| Formula | Symmetry | System | Theory | Remark | Result | lab value |
|---|---|---|---|---|---|---|
| Ge3P4 | P31c | - | r²SCAN+D3(BJ)-ATM | doubtful | average electronic part of the relative permittivity 14.07; direction-averaged n(0) 3.750 | - |
| monoclinic HfPtZn intermetallic | P2₁/m, no. 11 | - | DFT (PBEsol) | - | theoretical Eg 0.0 eV | - |
| tetragonal CsLiZnSe₂ (cesium lithium zinc selenide) | I4̄m2, no. 119 | - | rSCAN | - | electron effective mass m* 0.22 mₑ | - |
| monoclinic Cd₂Ge₂BiAs₃ | C2, no. 5 | - | PET-MAD-S 1.6 (machine-learned potential) | without LO-TO splitting | highest-frequency Γ mode without LO–TO splitting 250 1/cm | - |
| orthorhombic AuCu₄In₂Sn intermetallic | Pmm2, no. 25 | - | DFT (PBEsol) | - | cell volume per atom 18 A^3/atom | - |
| tetragonal FeCo₂AlC (iron cobalt aluminum carbide) | P4/mmm, no. 123 | +2% biaxial strain in the (100) plane, other dimensions held | DFT-LDA | - | density of states within about 0.2 eV of the Fermi energy 0.945 states/eV per atom; spin polarization near EF -28.45 %; largest single-site spin moment (m_max) 0.421 Bohr magnetons | - |
| CaPt3B2 | P6/mmm | - | SevenNet-l3i5 (machine-learned potential) | without LO-TO splitting | highest-frequency Γ mode without LO–TO splitting 373 1/cm | - |
| hexagonal Y₃RhAl₃Ge₂ (yttrium rhodium aluminum germanide) | P6̄2m, no. 189 | - | r2SCAN meta-GGA | - | mass density 5.592 g/cm3; average nearest-neighbor distance 2.744 Å; lattice parameter along the a axis 6.951 Å; c lattice constant 4.229 Å; mean distance d_avg of the 9 nearest atoms from the Rh site 2.720 Å | - |
| cubic MgSc₂Ag intermetallic | Fm3̄m, no. 225 | - | r²SCAN+SOC | - | density of states within about 0.2 eV of the Fermi energy 0.837 states/eV per atom; average electron speed at the Fermi level 3.589 10⁵ m/s | - |
| orthorhombic Y₂InGaN₄ (yttrium indium gallium nitride) | Amm2, no. 38 | - | HSE06 hybrid DFT | - | theoretical Eg 1.6 eV | - |
| orthorhombic Sr₂Ru₄Ge₂AsP | Amm2, no. 38 | - | SCAN+rVV10 | - | ΔHf -0.8 eV per atom | - |
| tetragonal Zr₂InGa intermetallic | P4/mmm, no. 123 | - | PET-OMat-S (machine-learned potential) | - | cell volume per atom 21 A^3/atom | - |
| monoclinic HfSnPt₂Se₈ (hafnium tin platinum selenide) | P2/m, no. 10 | - | TASK | - | harmonic average of the effective mass of holes over crystal directions 0.559 mₑ | - |
| orthorhombic LaLuO₃ | - | - | r2SCAN meta-GGA | - | maximum first-shell bond length around lutetium 2.227 Å | - |
| LT-TiPtGe | - | +1.5% biaxial strain in the (110) plane | SCAN+rVV10 | - | cell volume per atom 17 A^3/atom | - |
| orthorhombic BaS₃ (barium sulfide) | Aea2, no. 41 | -2.4% uniaxial strain along [010] | GLLB-SC | - | theoretical Eg^dir 2.438 eV | BaS3 (P-421m): optical gap 2.6 eV (give or take 0.1, at room temperature, from a Tauc plot of transmittance, on a polycrystalline film) |
| MoCuNi2 | I4/mmm | on the lattice of MoPtNi2 | HSE06 hybrid DFT | - | total magnetic moment per atom 0.4 μ_B/atom | - |
| cubic W₃Mo₅ intermetallic | Im3̄m, no. 229 | - | r2SCAN meta-GGA | - | cell volume per atom 16 A^3/atom | - |
| MgCdPtO4 | Imma | - | r2SCAN meta-GGA | - | cell volume per atom 12 A^3/atom | - |
| monoclinic La₂ZnHgHf₂As₆ | Pm, no. 6 | - | HSE06 hybrid DFT | - | cell volume per atom 23 A^3/atom | - |
| trigonal SnGeSi₄ | P3m1, no. 156 | - | GFN1-xTB (tight binding) | - | cell volume per atom 24 A^3/atom | - |
| rhombohedral NbS₂H | R3m, no. 160 | - | DSH | - | theoretical Eg^dir 2.796 eV | - |
| tetragonal MgH₂ | - | - | HSEsol | - | theoretical Eg 4.7 eV | - |
| In3GaAsN2Sb | Cm | - | HSE06 hybrid DFT | - | density of states within about 0.4 eV of the Fermi energy 0.117 states/eV per atom | - |
| tetragonal Ba₃PtO₄ (barium platinum oxide) | I4/mmm, no. 139 | - | DFT (PBEsol) | - | cell volume per atom 18 A^3/atom | - |
| tetragonal Lu₃FeSb (lutetium iron antimonide) | P4/mmm, no. 123 | on the lattice of La3FeSb | HSEsol | - | density of states within about 0.2 eV of the Fermi energy 0.862 states/eV per atom | - |
| monoclinic Tl₂SnPbSe₃ (thallium tin lead selenide) | Cm, no. 8 | - | PET-MAD-S 1.6 (machine-learned potential) | without LO-TO splitting | highest-frequency Γ mode without LO–TO splitting 170 1/cm | - |
| L12 Ti₃Al | Pm3̄m, no. 221 | - | r2SCAN meta-GGA | - | cell volume per atom 17 A^3/atom | Ti3Al (P63/mmc): volume 16.72 Å³/atom (300 K, diffraction) |
| orthorhombic In₂GaBP₃Sb | Amm2, no. 38 | - | r²SCAN+SOC | doubtful | electron effective mass m* 0.21 mₑ | - |
| CaMgNi4 | F-43m | - | DFT (PBEsol) | - | cell volume per atom 14 A^3/atom | - |
| rhombohedral HfNb₂Si₂C₅ | R3m, no. 160 | - | r2SCAN meta-GGA | - | lattice parameter along the a axis 3.289 Å; c lattice constant 41.69 Å; mass density 6.128 g/cm3; average nearest-neighbor distance 1.976 Å | - |
| tetragonal Ba₂AuInO₄ (barium gold indium oxide) | P4/mmm, no. 123 | - | DFT (PBEsol) | - | ΔHf -1.9 eV per atom | - |